Computed values

compound & space group & case & method & remark & result & experiment \\
\hline
beta-cristobalite SiO$_2$ & I-42d & +4.5% [110]/[001] shear strain & Tersoff (force field) & - & strain energy E$_s$ 3.815 meV/atom; shear stress τ 1.724 GPa & - \\
alpha-Bi$_2$SeO$_5$ & - & +1.6% uniaxial deformation along [001] & r2SCAN+D3(BJ) & - & longest Bi–X distance (X = first-shell neighbor) 2.255 Å; average transverse strain -0.475 % & - \\
CuNb$_2$Sb$_3$ & P-4m2 & - & PET-MAD-S 1.6 (machine-learned potential) & - & average volume per atom 20.0 A^3/atom & - \\
SrH$_2$CdO$_2$Cl$_2$ & P3m1 & - & TPSS & doubtful & orientationally averaged effective hole mass (harmonic average) 3.183 m₀ & - \\
CrAlF6 & R-3 & - & HSE06 & - & E$_f$ -3.39 eV atom⁻¹ & - \\
GaNbO$_4$ & I-4 & -1% uniaxial deformation along [110] & G0W0+BSE & - & exciton binding energy (lowest direct state) 2.546 eV; lowest dipole-allowed exciton energy 5.260 eV; refractive index n at 589 nm with electron-hole interaction 1.635 & - \\
Hg$_3$Mg$_3$S$_5$Te & P3m1 & - & r2SCAN & - & density ρ 5.173 g cm⁻³; ⟨d$_{NN}$⟩ 2.516 Å; unit-cell edge length a 4.179 Å; lattice constant c 20.43 Å; mean bond length between the Hg site and its 4 nearest neighbours 2.635 Å & - \\
NbPd$_2$Zn & Fmmm & lattice parameters set to VPd$_2$Zn values & PBEsol & - & ⟨d$_{NN}$⟩ 2.676 Å; mean bond length between the Nb site and its 12 nearest neighbours 2.699 Å & - \\
CsSrInI6 & P312 & - & r2SCAN & - & average electronic part of the relative permittivity 3.142; directionally averaged long-wavelength refractive index 1.773 & - \\
ZnTiO$_3$ & Pnma & lattice parameters set to ZnZrO$_3$ values & r2SCAN & doubtful: a control may not isolate what it is meant to, or may not be quite as described & calculated direct gap E$_g$,dir 2.535 eV & unstrained ZnTiO3 (R-3): band gap = 3.1 eV \\
Rb$_2$ZrCl$_6$ & R-3 & - & HSE06+D3 & - & average volume per atom 30.3 A^3/atom & Rb2ZrCl6 (Fm-3m): volume = 29.29 Å³/atom (diffraction) \\
TaV$_2$SiC$_4$ & P3m1 & pressure: 4.5 GPa & LDA & - & density of states within about 0.2 eV of the Fermi energy 0.493 states/eV per atom & - \\